Computed values

Rh<sub>2</sub>CoPtAl<sub>4</sub> in R-3m, +2% biaxial strain in the (0001) plane
functional: PBEsol
V/N: 13.4 Å³ per atom

InSH in P-6m2
functional: TM
V/N: 14.3 Å³ per atom

monoclinic NaSbS<sub>2</sub> in C2/c, started as C2/c
functional: SevenNet-0 (machine-learned potential)
V/N: 25.1 Å³ per atom
observed: NaSbS2 (P-1): volume = 23.95 Å³/atom (diffraction)

Ir<sub>7</sub>Ni in Fm-3m, +3% uniaxial strain along [110]
functional: PBEsol
V/N: 14.0 Å³ per atom

C12H10S2 in P21/c
functional: r²SCAN+D3(BJ)
V/N: 11.0 Å³ per atom

chalcopyrite CdSnAs<sub>2</sub>, -1.5% biaxial strain in the (001) plane
functional: HSE06
V/N: 27.9 Å³ per atom

SrGeCl<sub>6</sub> in Fm-3m
functional: SevenNet-0 (machine-learned potential)
V/N: 35.8 Å³ per atom

SnNi<sub>3</sub> in I4/mmm
functional: PBEsol
V/N: 12.5 Å³ per atom
observed: SnNi3 (Fm-3m): volume = 13.37 Å³/atom (diffraction)

BeAs2 in C2/c
functional: HSE06
V/N: 18.7 Å³ per atom

CBr<sub>4</sub> in I-42m, at 1 GPa
functional: rVV10
V/N: 26.7 Å³ per atom
observed: CBr4 (C2/c) at ambient pressure: volume = 31.88 Å³/atom (diffraction)

triclinic BaCaHgP2 in P1, P1 order with 64% unlike pairs
functional: PET-MAD-S 1.6+D3(BJ) (machine-learned potential)
V/N: 26.6 Å³ per atom

LaAgZn2 in Fm-3m
functional: HSE12
V/N: 21.2 Å³ per atom